Simulation summary

* Ga$_{2}$AlNAs$_{2}$ in #119: PBEsol K$_{0}$ 91 GPa
* RuCoSi$_{2}$ in #123: PBEsol C$_{13}$ 166.9 GPa, C$_{33}$ 441.3 GPa, C$_{44}$ 77.80 GPa, ν (Hill average) 0.343, longitudinal acoustic velocity (polycrystalline average) 6.912 km/s, polycrystalline shear wave velocity 3.381 km/s
* TaIrCo2 in P4/mmm: PBEsol mean atomic volume 12.7 Å3/atom
* TiCd in #129, +3% biaxial strain in the (001) plane: PBEsol phonon-limited in-plane resistivity ρ$_{ab}$ at 300 K 36.43 uOhm cm, c-axis electron-phonon resistivity at 300 K 38.29 uOhm cm, e-ph coupling constant 0.578, electronic mean free path ℓ at 300 K 5.571 nm
* BN in #216: HSE06 calculated VBM–CBM gap 5.80 eV [experiment: band gap = 6.0 eV (cubic (zincblende), indirect)]
* TaWGe$_{4}$ in #123: PBEsol lowest q = 0 optical phonon frequency ν$_{opt}$ (minus sign if imaginary) 119.9 cm^-1, phonon-limited in-plane resistivity ρ$_{ab}$ at 300 K 14.47 uOhm cm, c-axis electron-phonon resistivity at 300 K 36.25 uOhm cm, e-ph coupling constant 0.231, electronic mean free path ℓ at 300 K 11.33 nm
* zinc-blende BP in F-43m: PBEsol ε$_{∞}$ (isotropic average) 9.305, n$_{∞}$ (orientational average) 3.050, optical birefringence (extraordinary minus ordinary) 0.000 [experiment: electronic permittivity = 8.2 (zinc-blende), refractive index = 3.32 (at 488 nm, 298 K, Brewster angle)]
* CdTe: r2SCAN+SOC mean atomic volume 35.3 Å3/atom [experiment: volume = 34.01 Å³/atom (diffraction)]
* AlNbCN in #156: vdW-DF-C09 (remark: doubtful: it includes the strain energy of another functional's geometry) heat of formation -0.62 eV per atom
* zircon-type YAsO$_{4}$ in #141: PBEsol (remark: without LO-TO splitting) highest-frequency Γ mode without LO–TO splitting 862 cm^-1 [experiment: highest zone-centre phonon = 896 cm⁻¹ (Raman)]
* antifluorite Na2S in Fm-3m, at 2 GPa: PBE (remark: doubtful) direction-averaged hole mass m$_{h}$ (harmonic mean) 0.987 m_e
* CaZn$_{2}$As$_{2}$ in #164: PBE mean atomic volume 21.4 Å3/atom [experiment: volume = 21.03 Å³/atom (diffraction)]